Calculated properties

| Compound | Symmetry | System | expt. | Method | Remark | Result |
|---|---|---|---|---|---|---|
| Zn2Co3NiO8 | R-3m | - | - | PBE+U | - | cell length a 5.776 Å; c-axis length 14.29 Å |
| LaPt2GeSi | Pmm2 | +3% biaxial strain in the (100) plane | - | BLYP | - | average DOS within approximately ±0.2 eV of the Fermi level 0.560 states/eV per atom |
| NaAgO | I4/mmm | +2% uniaxial strain along [001], other dimensions held | - | DFT (PBE) | - | computed E_gap 1.28 eV |
| Li4SrSe2Br2 | P4/mmm | - | - | PET-OMAD-S (machine-learned potential) | - | average volume per atom 25.0 A^3/atom |
| LiAgGa2O4 | P3m1 | -2.4% uniaxial strain along [0001] | - | DFT (PBE) | - | computed E_gap 0.00 eV |
| K2NaCr3F12 | R-3m | - | - | DFT (r2SCAN) | - | net magnetic moment μ 0.17 Bohr magnetons per atom |
| HT-clinoenstatite MgSiO3 | - | - | MgSiO3 (Pbca): volume = 10.43 Å³/atom (diffraction) | PET-MAD-S 1.6 (machine-learned potential) | - | average volume per atom 10.8 A^3/atom |
| KCaCO3F | P-6m2 | -3.6% biaxial strain in the (0001) plane | unstrained KCaCO3F (P-6m2): volume = 14.32 Å³/atom (293 K, diffraction) | DFT (PBEsol) | - | average volume per atom 13.4 A^3/atom |
| InTe | - | two-dimensional (2D) nanosheet | - | hybrid DFT (HSE06) | - | computed E_gap 2.00 eV |
| KLiSO | P3m1 | - | - | DFT (PBE) | doubtful | reciprocal of the direction-averaged inverse hole effective mass 2.083 m_e |
| Mn2STe | R-3m | - | - | DFT (PBE) | - | average electron speed at the Fermi level 2.376 10⁵ m/s; largest local spin magnetic moment μ_spin 3.611 Bohr magnetons |
| CsBa2AsBr2 | P-6m2 | +1.5% biaxial strain in the (0001) plane, other dimensions held | - | DFT (PBEsol) | - | computed minimum direct band gap 1.057 eV |
| BaGeF6 | R-3m | +2.4% biaxial strain in the (0001) plane, other dimensions held | - | TPSS | - | E(ε) − E(0) -1.509 meV/atom; ⟨σ∥⟩ (tension positive) 2.281 GPa |
| SrSnO3 | Imma | +1.5% biaxial strain in the (001) plane | unstrained SrSnO3 (Pnma): volume = 13.13 Å³/atom (diffraction) | MACE-MPA-0+D3(BJ) (machine-learned potential) | - | average volume per atom 13.7 A^3/atom |
| Al2AsSb | P-4m2 | +3% biaxial strain in the (001) plane, other dimensions held | - | DFT-LDA | - | computed minimum direct band gap 0.509 eV |
| Ba2Bi2O2Se3 | C2/m | +1.5% uniaxial strain along [010] | - | PET-MAD-S 1.6 (machine-learned potential) | - | E(ε) − E(0) 1.211 meV/atom; uniaxial tensile stress (negative in compression) 0.950 GPa |
| Cu2CdSiSe4 | I-4 | - | - | DFT (PBEsol) | - | average volume per atom 22.1 A^3/atom |
| orthorhombic tridymite (SiO2) | C222_1 | +3% uniaxial strain along [010] | unstrained SiO2 (P42/mnm): optical gap = 8.75 eV (single crystal, 290 K, optical absorption threshold) | HSE06@PBE | - | computed minimum direct band gap 7.380 eV |
| Ga3P2N | - | sheet | - | HSE06@PBE | - | IP 5.34 eV |
| LiLaTi2O6 | I-42m | at 9 GPa | - | DFT (PBEsol) | doubtful | conduction-band effective mass 0.74 m_e |
| RuPt3GeSi3 | Pm | - | - | DFT (PBE) | - | mean distance between the ruthenium site and the 10 closest atoms 2.668 Å |
| CdMnSSe | P3m1 | spins ferromagnetic | - | PW91+U | - | largest local spin magnetic moment μ_spin 4.392 Bohr magnetons |
| MgCl2 | P4_2/mnm | +2% biaxial strain in the (001) plane | - | DFT (PBE) | - | lattice strain Δd/d0 of the (001) planes -1.375 % |
| hexagonal WC | - | - | volume = 10.38 Å³/atom (diffraction) | LAK | - | average volume per atom 10.5 A^3/atom |
| TiP | Fm-3m | - | - | MACE-MPA-0 (machine-learned potential) | - | B0 114 GPa |
| CaMnN2 | P6_3/mmc | no spin | - | DFT (PBE) | - | cell length a 3.023 Å; c-axis length 10.51 Å; calculated density 4.911 g/cm^3; mean nearest-neighbour distance 2.109 Å |
| Ca3ZrSn2O9 | Cmmm | on the lattice of Pb3ZrSn2O9 | - | r2SCAN+rVV10 | - | conduction-band effective mass 0.31 m_e |
| L12 ScPt3 | Pm-3m | - | a = 3.958 Å (diffraction) | DFT (PBEsol) | - | cell length a 3.953 Å; calculated density 16.94 g/cm^3; mean nearest-neighbour distance 2.795 Å |
| Nb3VO8 | Cmmm | +1.2% uniaxial strain along [001] | - | DFT (r2SCAN) | - | average DOS within approximately ±0.4 eV of the Fermi level 0.292 states/eV per atom; spin polarization near the Fermi level 69.22 %; largest local spin magnetic moment μ_spin 2.218 Bohr magnetons; E(ε) − E(0) 1.281 meV/atom; uniaxial tensile stress (negative in compression) 3.138 GPa |
| YIn2N3 | P-3m1 | - | - | DFT (r2SCAN) | - | computed minimum direct band gap 1.225 eV |
| Co4Ni3Cu | Pmmm | -1.5% uniaxial strain along [010] | - | DFT-LDA | - | average DOS within approximately ±0.2 eV of the Fermi level 1.222 states/eV per atom; spin polarization near the Fermi level -72.50 %; largest local spin magnetic moment μ_spin 1.609 Bohr magnetons; E(ε) − E(0) 1.605 meV/atom; uniaxial tensile stress (negative in compression) -3.083 GPa |
| WMo3Te8 | Imm2 | -1% biaxial strain in the (010) plane | - | rev-vdW-DF2 | doubtful | conduction-band effective mass 0.45 m_e |